DFT results

DFT-r2SCAN run on gallium(III) phosphate (GaPO4) in I-4, tetragonal, +2.4% axial strain in the [110] direction finished: volume = 15.2 Å³/atom; vs experiment: unstrained GaPO4 (P3121): volume = 12.60 Å³/atom (173 K, diffraction)
PBE+D3(BJ) run on Br2CdCl2Zn in Cm, monoclinic, +1% (100) biaxial strain finished: volume = 25.5 Å³/atom
DFT (LDA) run on ScIn2GaN4 in Cm, -1% biaxial strain in the (001) plane finished: volume = 13.7 Å³/atom
DFT (LDA) run on zinc-blende gallium(III) antimonide in F-43m, cubic, +1.5% axial strain in the [111] direction finished: volume = 27.9 Å³/atom
RPBE+D3 run on cubic LaAlO3 in Pm-3m, +2% biaxial strain in the (111) plane finished: volume = 11.4 Å³/atom; vs experiment: unstrained LaAlO3 (Pm-3m): volume = 11.11 Å³/atom (diffraction)
PET-OMat-S (machine-learned potential) run on Al6Cu3Mn2Re in C2/m, monoclinic, +3% axial strain in the [001] direction finished: volume = 13.7 Å³/atom
PBE+D3 run on Be3La2P4 in P-6m2, hexagonal, -0.75% (0001) biaxial strain finished: volume = 21.6 Å³/atom
PBE+D3(BJ) run on fcc copper, at 8 gigapascals finished: volume = 10.8 Å³/atom; vs experiment: Cu (Fm-3m) at ambient pressure: volume = 11.79 Å³/atom (293 K, diffraction)
WC run on ZrV2HfSi4 in Pmm2, at 4 GPa finished: volume = 15.1 Å³/atom
DFT-r2SCAN run on TiVSi4 in F222 finished: volume = 13.2 Å³/atom
PET-OMat-S (machine-learned potential) run on AuAl2 in P-3m1 finished: volume = 17.1 Å³/atom; vs experiment: AuAl2 (Fm-3m): volume = 18.00 Å³/atom (diffraction)
PET-OMat-S (machine-learned potential) run on Fe3Mn2Pd7 in Fmmm, orthorhombic (remark: not the ground state) finished: volume = 14.6 Å³/atom